Calculated properties

compound; space group; system; theory; calculated smallest valence-to-conduction band gap at the same k-point [eV]; observed
B1 YN; -; -; HSE03; 1.317; smallest direct gap 1.45 eV (powder, optical absorption edge)
GaS; -; 2D form; HSE06@PBE; 3.332; -
hexagonal WSeTe; P6_3mc, #186; under biaxial strain of -2.25% in the (0001) plane; DFT (LDA); 1.216; -
tetragonal Li2MgZrO4; I-4m2, #119; +1.6% axial strain along [001] at fixed cross-section; DFT-r2SCAN; 3.883; -